Calculated properties

When Na₄RuIrO₆ (C2) (uniaxial strain ε = +1% along [100]) is calculated with HSE06@PBE, the calculated bandgap energy is 0.92 eV.
We ran HSE06@PBE on LuGa₃O₆ (Cm) (biaxially strained by +2.4% in the (010) plane) and found that its calculated bandgap energy is 3.72 eV.
When trilithium antimonide (Li₃Sb) (Fm3̄m) is calculated with GW (G₀W₀@PBE), the calculated bandgap energy is 1.32 eV. When it is measured, the band gap is 1.25 eV (β).
When HfCrAlC (P6₃mc) is calculated with DFT (PBE), the E_f is -0.38 eV atom⁻¹.
We ran GFN1-xTB (tight binding) on Al₅P₄As (Imm2) and found that its volume per atom is 21.5 Å³ per atom.
When Os₉Fe₃B₅ (Amm2) is calculated with DFT (PBE), the magnetization M is 0.10 Bohr magnetons per atom.
We ran SevenNet-0 (machine-learned potential) on Pb2ZrSnO6 (Pmm2) (+1.5% uniaxial strain along [100], other dimensions held) and found that its E_strain is 2.316 meV per atom and its uniaxial stress (+ tensile, − compressive) is 3.295 GPa.
When Cd₅HgS₂Se₄ (P3m1) (biaxially strained by +2.4% in the (0001) plane) is calculated with DFT (LDA), the E_strain is 8.575 meV per atom and the average in-plane stress (σ_xx + σ_yy)/2 (tensile > 0) is 2.140 GPa.
When Cd6ZnS7 (I-4m2) (-1% biaxial strain in the (110) plane) is calculated with Stillinger-Weber (force field), the volume per atom is 23.7 Å³ per atom.
When Cs2PdBr3Cl (Amm2) is calculated with DFT (PBEsol), the lowest Γ-point phonon frequency excluding acoustic modes (imaginary reported as negative) is 50.85 cm-1.
We ran WC+SOC on body-centered cubic gold and found that its calculated bandgap energy is 0.00 eV. In experiments on Au (Fm-3m), the band gap is 0 eV (a metal, no gap).
We ran PBE+U on Ca₇FePt₂O₁₂ (R32) and found that its magnetization M is 0.18 Bohr magnetons per atom.
We ran DFT (r2SCAN) on CoPt₂NiAl₄ (Pm) and found that its volume per atom is 13.2 Å³ per atom.
We ran DFT (r2SCAN) on YNi2B2C (I4/mmm) (at 3 GPa) and found that its electronic DOS in a window of about ±0.2 eV centered on the Fermi energy is 0.453 states/eV per atom.
When Hg₂STe (P4/mmm) is calculated with DFT (r2SCAN), the volume per atom is 24.9 Å³ per atom.
We ran r²SCAN0 on calcium dihydride (CaH₂) (P4₂/mnm) (at 16 GPa) and found that its calculated bandgap energy is 3.52 eV.
When La₂IrIn₈ (P4/mmm) is calculated with DFT (r2SCAN), the lattice constant a is 4.732 angstrom, the c lattice constant is 12.43 angstrom, the calculated density is 8.287 g cm⁻³, the ⟨d_NN⟩ is 3.080 angstrom, the min. La–1NN distance is 3.313 angstrom and the first-shell La bond distance (max.) is 3.785 angstrom. As measured, it has a = 4.706, c = 12.312 Å (293 K, diffraction).
When TiNbRu4RhAl3 (Amm2) is calculated with DFT (PBE) (remark: doubtful: it includes the strain energy of another functional's geometry), the E_f is -0.66 eV atom⁻¹.
We ran DFT (LDA) on Co₃Ni₂Si₁₀ (C2/m) and found that its volume per atom is 12.4 Å³ per atom.
We ran rev-vdW-DF2 on gallium mononitride (GaN) (P6₃/mmc) (at 1.5 GPa) and found that its volume per atom is 14.9 Å³ per atom. In experiments on GaN (P63mc) at ambient pressure, the volume is 11.52 Å³/atom (diffraction).
We ran DFT (PBE) on ScN (P63mc) (on the lattice of InN) and found that its lowest Γ-point phonon frequency excluding acoustic modes (imaginary reported as negative) is 168.5 cm-1.
We ran DFT (r2SCAN) on In₄Al₂B₂Sb₃As₅ (Pm) and found that its calculated density is 5.263 g cm⁻³, its ⟨d_NN⟩ is 2.381 angstrom, its lattice constant a is 7.239 angstrom, its unit cell dimension b is 8.237 angstrom, its c lattice constant is 7.243 angstrom and its interaxial angle β in the conventional cell is 111.4 deg.
We ran PET-OMAD-S (machine-learned potential) on MgLa₆Ga (P4/mmm) (remark: without LO-TO splitting) and found that its top zone-centre optical mode is 181 cm-1.
We ran DFT (PBEsol) on B2 titanium nickelide (Pm3̄m) (remark: without LO-TO splitting) and found that its top zone-centre optical mode is 214 cm-1.